Calculations on ZrTiVN$_3$ in P-3m1, No. 164 (P-3m1 site ordering, fraction of unlike pairs = 0%) with optB88-vdW yield a D(E) averaged from about 0.4 eV below to about 0.4 eV above E$_F$ of 0.564 states/eV per atom.

Calculations on chalcopyrite CuGaS$_2$ in I-42d, No. 122 with GGA-PBEsol yield a cell volume per atom of 18.6 Å³/atom. Experimentally, it has a volume of 18.72 Å³/atom (diffraction).

With WC, we obtain for Zr$_2$WSiO$_8$ in R3m, No. 160 (+2.25% axial strain along [0001] at fixed cross-section) (remark: doubtful: the average over energy may be far from the value at the Fermi level itself, and can even change the other way) a D(E) averaged from about 0.4 eV below to about 0.4 eV above E$_F$ of 0.325 states/eV per atom.

With GGA-PBE, we obtain for TaTiSiGe in Pm, No. 6 a D(E) averaged from about 0.2 eV below to about 0.2 eV above E$_F$ of 0.524 states/eV per atom.

With GGA-PBE, we obtain for Hf$_2$V in P-3m1, No. 164 (biaxial ε$_∥$ = +1%, (0001) plane) a D(E) averaged from about 0.2 eV below to about 0.2 eV above E$_F$ of 1.031 states/eV per atom, an energy difference ΔE with respect to the unstrained lattice of 2.127 meV atom⁻¹ and a direction-averaged in-plane stress σ$_{ip}$ (positive for tension) of 1.858 GPa.

Calculations on PdAu$_2$Sn in F-43m, No. 216 with GGA-PBE yield an E$_f$ of -0.18 eV per atom.

Calculations on Ag in Im-3m, No. 229 with GGA-PBE yield a density of 9.950 g/cc, an average nearest-neighbor distance of 2.860 Å, a unit-cell parameter a of 3.302 Å and an average nearest-neighbor distance at the 8-coordinate Ag site of 2.860 Å. Experimentally, Ag (cubic, Fm-3m) has a density of 10.49 g/cm³.

With GGA-PBE, we obtain for La$_5$NiPb$_3$ in P6$_3$/mcm, No. 193 a cell volume per atom of 32.2 Å³/atom.

Calculations on NiPd in P-6m2 with GGA-PBEsol yield a D(E) averaged from about 0.2 eV below to about 0.2 eV above E$_F$ of 1.950 states/eV per atom, a ⟨v$_F$⟩ of 2.187 10⁵ m/s, a spin polarization near the Fermi level of -80.91 % and a maximum site-projected spin moment of 0.794 μ_B.

Calculations on hexagonal La$_2$O$_3$ in P-3m1, No. 164 with GGA-PBE yield a static dielectric constant κ of 30.8. In the lab, it shows a static permittivity of 30 (hexagonal).

Calculations on V$_2$WMoS$_8$ in Pmm2, No. 25 (biaxial ε$_∥$ = +0.75%, (010) plane) with DFT-LDA (remark: doubtful) yield a D(E) averaged from about 0.4 eV below to about 0.4 eV above E$_F$ of 0.448 states/eV per atom.

Calculations on W$_2$MoO$_9$ in P4/mmm, No. 123 with RPBE yield a theoretical VBM–CBM gap of 0.00 eV.